Crystal, Space group, Functional, G [GPa], Young modulus [GPa], lab value
BaSBr, Immm, r²SCAN, 8, 22, -
Mn6Co5In, Cmmm, r²SCAN, 91, 228, -
Li4Rh8SbTe3, No. 221, r2SCAN+rVV10, 56, 150, -
Sc2SiS, R-3m, r²SCAN, 48, 122, -
CdCu2Se4Si, No. 31, GGA-PBEsol, 25, 68, -
Nb8O14Sr, No. 55, r²SCAN, 108, 272, -
KGdW, No. 15, r2SCAN+U, 45, 117, -
ε-niobium(III) nitride, -, r²SCAN, 61, 170, "NbN (hexagonal epsilon-NbN, P63/mmc): shear modulus = 200.5 GPa (ceramic, 300 K, ultrasonic interferometry); NbN (ε, hexagonal, P63/mmc): Young's modulus = 480 GPa"
Au12Ga7La2, No. 147, r²SCAN, 20, 57, -
Sc3TeS, P21/m, r²SCAN, 43, 109, -
Ca7GeO48Ru16, No. 8, GGA-PBEsol, 42, 109, -
Ba2Mg5Pb3, No. 72, r²SCAN, 20, 51, -
HgHoNi, No. 189, r²SCAN, 33, 89, -
Ho3NOSe2, No. 12, r²SCAN, 48, 121, -
HfZr3C4, Pm-3m, r²SCAN, 177, 425, -
AsLiSr, No. 62, r²SCAN, 29, 71, -
MgSc2, No. 63, GGA-PBEsol, 25, 64, -
Ta3Te4S2, C2/m, r²SCAN, 17, 42, -
CaAl2C2, P-3m1, r²SCAN, 117, 271, -
Nb6FeRh, Pm-3, r²SCAN, 83, 217, -
CrMo8, No. 139, r2SCAN+rVV10, 128, 330, -
HfRh2Au, P4/mmm, r²SCAN, 105, 272, -
orthorhombic MgGeN2, Pna21, GGA-PBEsol, 84, 213, -
Ba2Mg6Si3, No. 12, r²SCAN, 20, 50, -
Ge7Si9, No. 1, r²SCAN, 64, 153, -
CuSb3Zr2, No. 11, r2SCAN+rVV10, 48, 122, -
Bi2Ge2S5, No. 164, r²SCAN, 19, 46, -
P3RbZn4, No. 123, r²SCAN, 26, 64, -
BBaF2GaO3, No. 176, r²SCAN, 43, 109, -
InSc2Se, No. 194, r2SCAN+rVV10, 44, 111, -
CuGeAsSe, Pca21, r²SCAN, 35, 90, -
C18Hf36Si17Zn, No. 187, r²SCAN, 114, 280, -